{"formula": "FePd3H4", "sg": "Pm-3m", "xc": "DFT-r2SCAN", "cell volume per atom [Å3/atom]": 8}
{"formula": "LiCoAl2", "sg": "Fm-3m, #225", "xc": "DFT-PBE", "cell volume per atom [Å3/atom]": 13}
{"formula": "YRhIr2B2", "sg": "Cmmm", "xc": "DFT-r2SCAN", "cell volume per atom [Å3/atom]": 13}
{"formula": "BaLaAlTiO6", "sg": "F-43m, #216", "xc": "DFT-r2SCAN", "cell volume per atom [Å3/atom]": 12}
{"formula": "Ba3Fe4WO12", "sg": "P312, #149", "xc": "r2SCAN+U", "cell volume per atom [Å3/atom]": 18}
{"formula": "CaMgSe2", "sg": "R-3m, #166", "xc": "r2SCANh", "cell volume per atom [Å3/atom]": 23}
{"formula": "NpCoC2", "sg": "P4/nmm, #129", "xc": "DFT-r2SCAN", "cell volume per atom [Å3/atom]": 11}
{"formula": "lead(II) fluoride", "sg": "P-62m, #189", "xc": "r2SCANh", "cell volume per atom [Å3/atom]": 15, "expt.": "PbF2 (Fm-3m): volume = 17.38 Å³/atom (diffraction)"}
{"formula": "Pd5Ag2ZnSn2", "sg": "R-3m", "xc": "DFT-r2SCAN", "cell volume per atom [Å3/atom]": 16}
{"formula": "Li3AlF6", "sg": "P21/c", "xc": "DFT-r2SCAN", "cell volume per atom [Å3/atom]": 9}
{"formula": "Cr5O12", "sg": "R32, #155", "xc": "r2SCAN+U", "cell volume per atom [Å3/atom]": 15}
{"formula": "La4BiO4Br", "sg": "Imma", "xc": "DFT-r2SCAN", "cell volume per atom [Å3/atom]": 23}
{"formula": "POCl3", "sg": "Pnma, #62", "xc": "r2SCAN+D4", "cell volume per atom [Å3/atom]": 26}
{"formula": "CsTiBr3", "sg": "Pm-3m", "xc": "r2SCAN+rVV10", "cell volume per atom [Å3/atom]": 31, "expt.": "CsTiBr3 (P63/mmc): volume = 32.27 Å³/atom (diffraction)"}
{"formula": "α-beryllia", "xc": "r2SCAN+rVV10", "cell volume per atom [Å3/atom]": 7, "expt.": "volume = 6.90 Å³/atom (diffraction)"}
{"formula": "AgReO4", "sg": "C2/m", "xc": "DFT-r2SCAN", "cell volume per atom [Å3/atom]": 16, "expt.": "AgReO4 (I41/a): volume = 14.18 Å³/atom (297 K, diffraction)"}
{"formula": "Sc2CoC2", "sg": "Immm, #71", "case": "non-spin-polarized", "xc": "DFT-r2SCAN", "cell volume per atom [Å3/atom]": 11}
{"formula": "V4Ru2N", "sg": "Fd-3m, #227", "xc": "DFT-PBEsol", "cell volume per atom [Å3/atom]": 12}
{"formula": "CaZnSbF", "sg": "P4/nmm, #129", "xc": "DFT-PBE", "cell volume per atom [Å3/atom]": 20}
{"formula": "Ca4LaSbTe4", "sg": "I4/m", "xc": "DFT-r2SCAN", "cell volume per atom [Å3/atom]": 33}
{"formula": "Rb2Cu2TiS4", "sg": "P4_2/mcm, #132", "xc": "r2SCAN+rVV10", "cell volume per atom [Å3/atom]": 23, "expt.": "volume = 22.95 Å³/atom (153 K, diffraction)"}
{"formula": "Pd5CdSe", "sg": "P4/mmm, #123", "xc": "DFT-r2SCAN", "cell volume per atom [Å3/atom]": 16}
{"formula": "KAlH2", "sg": "Cmcm, #63", "xc": "DFT-HSE06", "cell volume per atom [Å3/atom]": 20}
{"formula": "orthorhombic EuScO3", "xc": "DFT-r2SCAN", "cell volume per atom [Å3/atom]": 13, "expt.": "volume = 12.59 Å³/atom (diffraction)"}